Calculated properties

Q: What does r2SCAN meta-GGA give for calcium dicarbide (CaC2) (#139) (+2.4% (100) biaxial strain, out-of-plane dimension fixed) (remark: without LO-TO splitting)?
A: The highest zone-center phonon frequency is 1888 cm⁻¹.
Experimentally, unstrained CaC2 (I4/mmm) has a highest zone-centre phonon of 1864 cm⁻¹ (powder, Raman at room temperature).